Simulation summary

| crystal | symmetry | case | functional | result | experiment |
|---|---|---|---|---|---|
| In3GaSe3S | P3m1, trigonal | - | r2SCAN+D3(BJ) | calculated lowest direct bandgap 0.873 eV | - |
| Ir2Hg2O7 | Fd-3m, cubic | - | MACE-MPA-0 (machine-learned potential) | bulk elastic modulus 160 GPa | - |
| Hg2SeTe | P3m1, trigonal | - | SCAN | V/N 31.7 Å³/atom | - |
| L10 NiFe | - | biaxially strained by +0.5% in the (001) plane | CHGNet 0.3.0 (machine-learned potential) | V/N 11.2 Å³/atom | unstrained NiFe (P4/mmm): volume 11.49 Å³/atom (diffraction) |